Calculated properties

r2SCAN gives Ca₅Sb₂OTe (space group P4/mmm) (remark: without LO-TO splitting) a highest zone-center phonon frequency of 361 cm-1.

PBEsol gives Ba₃SrGe₂Se₈ (space group Pm) (remark: without LO-TO splitting) a highest zone-center phonon frequency of 289 cm-1.

r2SCAN predicts that ZrNi2Si2 (space group I4/mmm) (-1.5% biaxial strain in the (110) plane) (remark: without LO-TO splitting) has a highest zone-center phonon frequency of 512 cm-1.

PBEsol predicts that Mg₆ZnO₇ (space group I4/mmm) (remark: without LO-TO splitting) has a highest zone-center phonon frequency of 661 cm-1.

HSE06 predicts that BaMgZnGa₂ (space group I4̄m2) (-1% axial strain in the [110] direction) (remark: without LO-TO splitting) has a highest zone-center phonon frequency of 227 cm-1.

r2SCAN gives B₄PAs₂Sb (space group R3m) (-0.5% (112̄0) biaxial strain) (remark: without LO-TO splitting) a highest zone-center phonon frequency of 791 cm-1.

PET-OMAD-S+D3(BJ) (machine-learned potential) predicts that Zr3TiS8 (space group R-3m) (at 2 GPa) (remark: without LO-TO splitting) has a highest zone-center phonon frequency of 356 cm-1.

PBEsol gives L-antimony(III) oxyfluoride (remark: without LO-TO splitting) a highest zone-center phonon frequency of 594 cm-1.

r2SCAN predicts that sodium azide (space group I4/mcm) (remark: without LO-TO splitting) has a highest zone-center phonon frequency of 2128 cm-1.

r2SCAN gives chalcopyrite CdSnSb₂ (+1.2% (100) biaxial strain) (remark: without LO-TO splitting) a highest zone-center phonon frequency of 176 cm-1.

SevenNet-l3i5 (machine-learned potential) gives PbSr3S4 (space group P4/mmm) (on the lattice of BaSr3S4) (remark: without LO-TO splitting) a highest zone-center phonon frequency of 214 cm-1.

PBEsol gives Rb₃NbSeTe₃ (space group R3m) (+2.4% (0001) biaxial strain) (remark: without LO-TO splitting) a highest zone-center phonon frequency of 316 cm-1.

PBEsol gives InGa₂AsSb₂ (space group P3m1) (under biaxial strain of -4.5% in the (101̄0) plane, other dimensions fixed) (remark: without LO-TO splitting) a highest zone-center phonon frequency of 243 cm-1.

PET-OMat-S (machine-learned potential) predicts that V6SnSb (space group Pm-3) (remark: without LO-TO splitting) has a highest zone-center phonon frequency of 257 cm-1.

PBEsol predicts that MgLu2HfO6 (space group R-3) (remark: without LO-TO splitting) has a highest zone-center phonon frequency of 665 cm-1.

HSE06 gives inverse Heusler Mn₂FeGa (space group F4̄3m) (remark: doubtful; without LO-TO splitting) a highest zone-center phonon frequency of 215 cm-1.

PBEsol gives zinc selenide (space group P3m1) (+3% (0001) biaxial strain) (remark: without LO-TO splitting) a highest zone-center phonon frequency of 236 cm-1. Experiment gives unstrained ZnSe (zinc blende, F-43m) a highest zone-centre phonon of 205 cm⁻¹ (powder, 300 K, Raman scattering).

SevenNet-l3i5 (machine-learned potential) gives VMo₂SiC₄ (space group P3m1) (remark: doubtful: it relaxed to a cell whose proportions differ from the given one's by over 8%; without LO-TO splitting) a highest zone-center phonon frequency of 836 cm-1.

PBEsol predicts that Ra2ZnSO6 (space group Fm-3m) (remark: doubtful: two programs disagree under PBEsol; without LO-TO splitting) has a highest zone-center phonon frequency of 599 cm-1.

PET-MAD-S 1.6 (machine-learned potential) gives FrPdO₂ (space group Cmcm) (remark: without LO-TO splitting) a highest zone-center phonon frequency of 594 cm-1.

PET-OMat-S (machine-learned potential) gives CoCu₂Sn₂ (space group P6̄m2) (remark: without LO-TO splitting) a highest zone-center phonon frequency of 249 cm-1.

PET-MAD-S 1.6+D3(BJ) (machine-learned potential) gives InGaSe₂ (space group P3m1) (at a pressure of 1 GPa) (remark: without LO-TO splitting) a highest zone-center phonon frequency of 272 cm-1.

PET-OMAD-S (machine-learned potential) predicts that Ba₃Se₂Te (space group P3̄m1) (remark: without LO-TO splitting) has a highest zone-center phonon frequency of 142 cm-1.

r2SCAN predicts that LaAuSn (space group P6₃mc) (under biaxial strain of +2% in the (0001) plane, other dimensions fixed) (remark: without LO-TO splitting) has a highest zone-center phonon frequency of 138 cm-1.